AgCNS (Pnnm), Se substituting for N, 25% Se / HSEsol / theoretical largest gap near E_F: 1.187 eV / theoretical energy gap between occupied and unoccupied states: 1.187 eV / total spin moment per cell: 1 μB / maximum spin magnetic moment on a single atom: 0.380 μB; vs lab value: AgCNS (C2/c): band gap = 3.4 eV (powder, nanostructure, diffuse reflectance)